Crystal; Symmetry; System; Functional; Remark; Result; experiment
LaPd2Sb2(100) slab; P4/nmm; film thickness 6.9 Å; r²SCAN; -; electronic DOS in a window of about ±0.2 eV centered on the Fermi energy 0.452 states/eV per atom; -
C3Hf3MoN3W2; P31m; -; MACE-MPA-0 (machine-learned potential); -; "shear modulus (VRH average) 88.84 GPa; modulus of elasticity (Hill average) 235.2 GPa; highest phonon frequency at q = 0 for the cell used in the calculation 458.5 cm^-1; mixing enthalpy with respect to P3m1 HfMoCN and P3m1 HfWCN 2.077 meV per atom"; -
CaGa2; P63/mmc; (11-20) surface, 4.5 Å film; PBE; doubtful; E_vac − EF 3.32 eV; -
HfSnO4; C2/m; -; HSE06@PBE; -; calculated direct gap Eg,dir 4.498 eV; -
CuAl2-type Ta2Ni; I4/mcm; -; EAM (force field); -; volume per atom 15.4 A^3/atom; volume = 15.69 Å³/atom (diffraction)
Ti; Fm-3m; Hf substituting for Ti, 1 in 27; PBEsol; -; electronic DOS in a window of about ±0.4 eV centered on the Fermi energy 1.626 states/eV per atom; -
2H-carborundum(10-10) slab; -; H-passivated thin film, t = 8.0 Å; PBEsol; -; valence band maximum below the vacuum level 4.98 eV; -
ordered Cs0.25K0.75NaSe; P-43m; -; PET-OMAD-S (machine-learned potential); -; highest phonon frequency at q = 0 for the cell used in the calculation 167.1 cm^-1; -
N2WZr(11-20) slab; P-6m2; film thickness 5.5 Å; r²SCAN; doubtful: it includes the strain energy of another functional's geometry; surface energy σ 0.83 J/m^2; -
ilmenite-type magnesium metagermanate(0001) slab; -; film thickness 13.8 Å; MACE-MPA-0 (machine-learned potential); -; surface energy σ 1.02 J/m^2; -
In2AlP3; P3m1; (11-20) surface, 8.2 Å film; vdW-DF-cx; doubtful: it includes the strain energy of another functional's geometry; surface energy σ 0.82 J/m^2; -
ordered Sc0.5Al0.5N; P4/mmm; neutral N vacancy (next to 4 Al and 2 Sc), 32-atom supercell, referenced to the pure elements; LDA; doubtful: it includes the strain energy of another functional's geometry; formation energy 3.74 eV; -
GaF3 (gallium(III) fluoride); R-3c; (10-10) facet, film thickness 4.3 Å; HSE06@PBE; -; calculated direct gap Eg,dir 6.598 eV; bulk GaF3 (rhombohedral, R-3c): band gap = 9.6 eV
HfGeO4; Cmmm; (100) surface, 9.8 Å film; HSE06@PBE; -; calculated electronic band gap 2.42 eV; -
LaIn3; Pm-3m; neutral H interstitial, 32-atom cell; PBE; -; electronic DOS in a window of about ±0.4 eV centered on the Fermi energy 0.474 states/eV per atom; -
HfTa2C3; P-3m1; neutral Hf vacancy, 24-atom cell, from the pure elements; r²SCAN; -; formation energy 6.10 eV; -
GeHfO6Zn2; R3; -; MACE-MPA-0 (machine-learned potential); -; "shear modulus (VRH average) 85.59 GPa; modulus of elasticity (Hill average) 218.9 GPa; highest phonon frequency at q = 0 for the cell used in the calculation 708.8 cm^-1; polycrystalline Poisson's ratio ν (Hill average) 0.279; longitudinal sound velocity vl (polycrystalline) 6.191 km/s; polycrystalline transverse sound velocity 3.430 km/s"; -
Ge2NiPt(010) slab; P2_1/m; film thickness 5.4 Å; PBE; -; electronic DOS in a window of about ±0.2 eV centered on the Fermi energy 0.539 states/eV per atom; -
ordered Sn0.1Si0.4Ge0.5; Cm; Al incorporated on the Si sublattice (site 4 of 4), 1 out of 12; PBEsol; -; electronic DOS in a window of about ±0.4 eV centered on the Fermi energy 0.106 states/eV per atom; -
CuPt-ordered Ga0.5Al0.5As(11-20) slab; -; film thickness 6.1 Å; r²SCAN; -; valence band maximum below the vacuum level 5.46 eV; -
FeB (iron monoboride); Pnma; (001) facet, film thickness 7.9 Å; PBE; -; E_vac − EF 4.73 eV; FeB (Pnma): work function = 3.6 eV
Cd4STe5Zn2; P1; -; PBEsol; -; B0 46 GPa; -
Ge2PbSi; I-42d; -; PET-OMAD-S (machine-learned potential); -; "shear modulus (VRH average) 26.91 GPa; modulus of elasticity (Hill average) 69.43 GPa; elastic modulus C11 80.39 GPa; elastic modulus C12 42.08 GPa; elastic modulus C13 42.84 GPa; elastic modulus C33 79.55 GPa"; -
AlCdCuMn; P4mm; -; MACE-MPA-0 (machine-learned potential); -; "elastic modulus C44 68.28 GPa; polycrystalline Poisson's ratio ν (Hill average) 0.308; longitudinal sound velocity vl (polycrystalline) 4.679 km/s; polycrystalline transverse sound velocity 2.462 km/s; θD^el 332.6 K"; -
Ba4Hf2O12PbZr; I4/mmm; -; SevenNet-l3i5+D3(BJ) (machine-learned potential); doubtful: the cell and its end members may not have kept one structure; mixing enthalpy with respect to P4/mmm Ba2HfPbO6 and P4/mmm Ba2HfZrO6 -4.775 meV per atom; -
GaAl3As4; Cm; (010) surface, 8.0 Å film; r²SCAN; -; valence band maximum below the vacuum level 5.72 eV; -
BiFS2Sr; -; As incorporated on the S sublattice (4-fold site) in a sheet, doped with 25% arsenic; rSCAN; doubtful; E_vac − EF 5.51 eV; -
CoCu; P-6m2; -; PBEsol; -; "a-axis lattice constant 2.460 Å; c 4.170 Å; ρ 9.310 g/cc; average nearest-neighbor distance 2.460 Å; shortest interatomic distance 2.460 Å"; -
Ag2Ru(111) slab; Fm-3m; film thickness 14.4 Å; PBE; -; calculated electronic band gap 0.00 eV; -
CCdSiTe(11-20) slab; P3m1; film thickness 5.8 Å; PBEsol; -; "average nearest-neighbor distance 2.070 Å; slab thickness between the outermost nuclei 4.235 Å; shortest interatomic distance 1.739 Å"; -
HfTaC2; P4/mmm; (110) surface, 6.8 Å film; PBEsol; -; electronic DOS in a window of about ±0.2 eV centered on the Fermi energy 0.272 states/eV per atom; -
LaNiSnH2; P63/mmc; (11-20) surface, 8.9 Å film; r²SCAN; -; E_vac − EF 3.94 eV; -